Simulation summary

Calculations on Tc4N [P2/m, #10] with r²SCAN yield a formation enthalpy of -0.1 eV atom⁻¹.

Calculations on HfNF [Imma, #74] with r²SCAN yield a formation enthalpy of -2.5 eV atom⁻¹.

Calculations on Sc2NbWC3H [R-3m, #166] with r²SCAN yield a formation enthalpy of -0.6 eV atom⁻¹.

With r²SCAN, we obtain for DyNi2Si [Pnma, #62] a formation enthalpy of -0.7 eV atom⁻¹.

Calculations on Ti3Si [P4_2/n, #86] with r²SCAN yield a formation enthalpy of -0.5 eV atom⁻¹.

With r²SCAN, we obtain for Zr3P [P4_2/n, #86] a formation enthalpy of -0.9 eV atom⁻¹.

With r²SCAN, we obtain for ordered Ga0.25Al0.75N [P-43m, #215] a formation enthalpy of -1.4 eV atom⁻¹.

Calculations on IrAl3 [P6_3/mmc, #194] with r²SCAN yield a formation enthalpy of -0.7 eV atom⁻¹.

With GGA-PBEsol, we obtain for Hf2OsZn [Fm-3m] a formation enthalpy of -0.4 eV atom⁻¹.

Calculations on In3ClF2 [P213] with r²SCAN+rVV10 yield a formation enthalpy of -1.5 eV atom⁻¹.

Calculations on Ba3ReN4Br [Pnma, #62] with r²SCAN+rVV10 yield a formation enthalpy of -1.3 eV atom⁻¹.

Experiment gives HfAl (Cmcm) a formation enthalpy of -79.79 kJ/mol (direct synthesis calorimetry). Calculations on HfAl [R-3m, #166] with r²SCAN yield a formation enthalpy of -0.5 eV atom⁻¹.

As measured, ErPt2 (Fd-3m) has a formation enthalpy of -323.3 kJ/mol (powder, direct synthesis calorimetry). Calculations on ErPt2 [Fd-3m, #227] with r²SCAN yield a formation enthalpy of -1.2 eV atom⁻¹.

When W2O5 (phase not stated) is measured, the formation enthalpy is -337.9 kcal/mol (298 K). Calculations on W2O5 [C2/c] with r²SCAN yield a formation enthalpy of -2.2 eV atom⁻¹.

Calculations on HfGe [Cmcm, #63] with r²SCAN yield a formation enthalpy of -0.7 eV atom⁻¹.

With r²SCAN, we obtain for Ta2Ni2RuSi [Cmcm, #63] a formation enthalpy of -0.5 eV atom⁻¹.

With r²SCAN, we obtain for Nb8CoSi3 [P4/mcc, #124] a formation enthalpy of -0.5 eV atom⁻¹.

With r²SCAN, we obtain for Ni3Pd [I4/mmm, #139] a formation enthalpy of 0.0 eV atom⁻¹.

With r²SCAN, we obtain for PbHg4CdZn3Sn3O16 [P2, #3] a formation enthalpy of -1.2 eV atom⁻¹.

Calculations on YIrZn [P-62m] with r²SCAN yield a formation enthalpy of -0.7 eV atom⁻¹.

Calculations on Zr2Ta2GaB6 [P3m1, #156] with r²SCAN yield a formation enthalpy of -0.8 eV atom⁻¹.

Calculations on LaNi3In2 [P6/mmm, #191] with r²SCAN yield a formation enthalpy of -0.3 eV atom⁻¹.

With r²SCAN, we obtain for Ta2N3F [P-1, #2] a formation enthalpy of -1.7 eV atom⁻¹.

With r²SCAN, we obtain for Ti2AlN [P6_3/mmc, #194] a formation enthalpy of -1.3 eV atom⁻¹.